Calculated properties

Formula, Space group, Case, Theory, Remark, Result, expt.
Cr(HF2)3, R-3, -, r2SCAN+U+rVV10, -, volume 10.6 Å³ per atom, -
tetragonal Al1 Cu1 Si1 Te4, No. 82, -, r2SCAN+rVV10, -, energy of formation -0.24 eV per atom, -
rhombohedral Al3 O6 V1, No. 148, -, r2SCAN+U, -, energy of formation -3.16 eV per atom, -
weberite-type Y3TaO7, No. 20, -, r2SCAN meta-GGA, -, depth of the self-trapped electron's level 2.05 eV; electron self-trapping energy 0.84 eV, -
cubic Al1 Y3, No. 221, -, DFT (PBEsol), -, density 4.66 g/cm³; energy above competing phases 35 meV/atom; states at Fermi level 1.26 per eV per atom, -
orthorhombic N3 Ta1 Zr1, No. 62, H(i), a hydrogen-like model (on r2SCAN's band mass), a hydrogen-like estimate, "defect's donor level, below the conduction-band bottom 0.03 eV; defect's deepest level, from the nearer band edge 0.03 eV", -
monoclinic Al2 Cu2 S4 Se6 Si5, No. 5, -, HSE06 hybrid DFT, -, calculated band gap 2.35 eV, -
monoclinic S3 V2, No. 11, -, HSE06 hybrid DFT, -, calculated least direct gap 1.18 eV, -
triclinic Ba1 Ir1 O5, No. 2, -, r2SCAN+rVV10, -, bulk modulus 70 GPa, -
delafossite YCuO2, R-3m, -, r2SCAN+U, -, net moment 0.00 μB per atom, -
Ag4MnRu3(SO4)8, C2/m, -, r2SCAN meta-GGA, -, largest atomic moment 4.06 μB; magnetisation 0.02 T; lead of parallel spins over the best other order -11 meV per magnetic atom, -
tetragonal C32 Cd1 Eu1 N32 Ni8 Zn6, No. 82, -, r2SCAN meta-GGA, -, energy of formation 0.15 eV per atom, -
tetragonal ordered Cd0.5Zn0.5Se, No. 115, -, HSEsol, -, calculated least direct gap 1.74 eV; density 5.58 g/cm³; energy above competing phases 13 meV/atom, "Cd0.5Zn0.5Se (alloy, F-43m): band gap = 2.1 eV (experimental value quoted from Adachi's 2009 compilation)"
monoclinic Ba2 N6 O6 Sr2 W3 Zr1, No. 9, -, r2SCAN+rVV10, -, net moment 0.00 μB per atom, -
Nb7Mo2O9, P4/mmm, -, r2SCAN meta-GGA, -, volume 12.3 Å³ per atom, -
RbKPbSnBr2Cl4, P-1, -, G₀W₀@r2SCAN (with r2SCAN's spin-orbit coupling added), -, calculated least direct gap by G0W0 with spin-orbit coupling 3.01 eV; calculated excess of the least direct gap over the band gap by G0W0 with spin-orbit coupling 0.00 eV, -